First-principles data

LiOsO3 (R-3c, rhombohedral) / PBEsol / lattice constant a: 5.091 Å / lattice constant c: 13.01 Å / density: 8.365 g/cm³ / mean distance to the nearest neighbour: 1.910 Å; vs experiment: a = 5.07, c = 13.224 Å (centrosymmetric R-3c, 300 K, neutron diffraction)
ScMn5Sn2C2 (I4/mmm), -0.75% biaxial strain in the (110) plane / MACE-MPA-0 (machine-learned potential) / energy relative to the unstrained cell: 0.983 meV/atom / mean in-plane stress, positive in tension: -1.606 GPa
Ta3W2Cr3N4 (P4mm, tetragonal), at 2 gigapascals / PBE / lattice constant a: 3.020 Å / lattice constant c: 14.96 Å / density: 13.66 g/cm³ / mean distance to the nearest neighbour: 2.106 Å / shortest distance from N to its first shell of neighbours: 1.996 Å / longest distance from N to its first shell of neighbours: 2.302 Å
HfZr2Se6 (C2/m), +1.6% uniaxial strain along [100] / PBE+D3(BJ) / volume: 24.6 Å³/atom
Ga4AlN5 (R3m) / PBE / hole mass (harmonic mean over directions): 0.426 m_e
CoPd (R-3m, rhombohedral) / LDA / density of states within about 0.2 eV of the Fermi level: 1.099 states/eV per atom / mean Fermi velocity: 3.562 10⁵ m/s / spin polarisation near the Fermi level: -73.55 % / largest spin moment on one atom: 1.918 μB; vs experiment: Co0.5Pd0.5 (alloy, Fm-3m): ordered moment 1.97 μB (for Co, magnetic diffuse neutron scattering)
MgSiN2 (P-6m2, hexagonal) / PBE / energy of formation: 0.36 eV/atom
GaTe, ultrathin sheet / r2SCAN / electron affinity: 3.70 eV